First-principles data

- Ca2 Cl2 Cu1 O2(100) surface (I4/mmm), 9.6 Å thin film: GGA-PBEsol mean nearest-neighbour distance 2.275 angstrom, film thickness (nucleus to nucleus) 7.812 angstrom, shortest interatomic distance d_min 1.905 angstrom
- ordered TiSi0.5Ge0.5(100) surface (C2/m), 11.1 Å thin film: GGA-PBE surface energy σ 1.0 J/m²
- Li5In4, (0001) film, about 9 Å thick ({111} on the underlying cubic axes): GGA-PBEsol lattice parameter along the a axis 4.716 angstrom, mean nearest-neighbour distance 2.858 angstrom, out-of-plane distance between the outermost atoms 7.696 angstrom
- Mo1 S1 Se1 (P-6m2): rev-vdW-DF2 lattice parameter along the a axis 3.232 angstrom, unit cell dimension c 12.68 angstrom
- Hf2 N4 Nb1 Zr1 (Cmmm), C_i^{0} defect, 32 atoms per supercell: r²SCAN density of states within about 0.4 eV of the Fermi energy 0.308 states/eV per atom
- In9AlGa2As12 (Cm): HSE06+D3(BJ) calculated band gap 0.3 eV
- β-Mn2V2O7, Vac_O^{0} defect (2-fold site), 33 atoms per supercell: SCAN total spin moment ms of the cell 32 μB, largest atomic spin magnetic moment 4.373 μB
- Ta3B4 (Immm), neutral B vacancy (9-fold site), 35-atom cell, B-rich: MACE-MPA-0 (machine-learned potential) E_form 1.9 eV
- Al2 Co1 Ru1(110) surface (Fm-3m), 8.2 Å thin film: MACE-MPA-0 (machine-learned potential) surface energy σ 2.2 J/m²
- Al1 As1 Ga1 N1(11-20) surface (P3m1), 3.5 Å thin film: GGA-PBEsol electron affinity 3.2 eV
- ordered Ta0.5Nb0.5N (P-6m2): GGA-PBEsol density of states within about 0.2 eV of the Fermi energy 0.189 states/eV per atom, mean magnitude of the group velocity on the Fermi surface 4.602 10⁵ m/s, shear modulus (VRH average) 221.3 GPa, E_Hill 549.3 GPa, C11 651.5 GPa, C12 230.0 GPa
- As1 Cd2 P3 Sn2 (C2): r²SCAN+D3(BJ)+SOC calculated widest gap in the density of states around EF 0.548 eV, calculated electronic gap between occupied and empty levels 0.548 eV
- CuO (P42/mmc), Ag substituting for Cu, 25% Ag: WC (remark: doubtful: the average over energy may be far from the value at the Fermi level itself, and can even change the other way) density of states within about 0.4 eV of the Fermi energy 0.543 states/eV per atom
- 2H-BaMnO3(11-20) surface (P6_3/mmc), 11.5 Å thin film: GGA-PBE (remark: not the ground state) largest atomic spin magnetic moment 2.359 μB
- Cd4 S2 Se1 Te1 (Pmm2): PET-OMat-S (machine-learned potential) formation energy from the elements -0.6 eV atom⁻¹
- Al2Cu (Immm), (110) surface, 9.0 Å film: LDA (remark: doubtful: it includes the strain energy of another functional's geometry) surface energy σ 0.9 J/m²
- Au1 Cu1 Sn2(10-10) surface (P-3m1), 7.3 Å thin film: GGA-PBEsol surface energy σ 0.9 J/m²
- skutterudite RhSb3(110) surface, 16.3 Å thin film: r²SCAN electron work function 4.6 eV
- O1 S1 Ti2 (Imm2): GGA-PBEsol lattice parameter along the a axis 2.986 angstrom, cell parameter along the b axis 6.101 angstrom, unit cell dimension c 5.328 angstrom
- Ca1 O1(110) surface, 3.4 Å thin film: r²SCAN (remark: doubtful: it includes the strain energy of another functional's geometry) surface energy σ 1.4 J/m² [expt.: Ca1 O1 (Fm-3m): mean surface energy 1.31 J/m² (heat of solution)]
- Ge1 Pd1 Ti1 (P-62m): r²SCAN mean atomic volume 16 Å3/atom [expt.: volume 15.52 Å³/atom (293 K, diffraction)]
- t-Te, V_Te^{0} defect, biaxially strained by +1% in the (0001) plane, supercell of 27 atoms, pure-element chemical potentials: PBEsol+D3(BJ) (remark: doubtful: it includes the strain energy of another functional's geometry) E_form 1.8 eV [expt.: Te (P3121): vacancy formation energy 0.8 eV (single crystal, approximate, from quenched-in acceptor concentration attributed to vacancies, quenching)]
- Cs1 F4 H2 K1(100) surface (I422), 5.9 Å thin film: HSE06@PBE (remark: doubtful: the cells may differ in a second way, such as a distortion that only some of them made, so their differences needn't come from the stated change) calculated direct gap Eg,dir 8.581 eV
- As1 Ga1 (P3m1): r²SCAN+rVV10 calculated widest gap in the density of states around EF 0.852 eV, calculated electronic gap between occupied and empty levels 0.852 eV [expt.: As1 Ga1 (F-43m): band gap 1.43 eV (bulk)]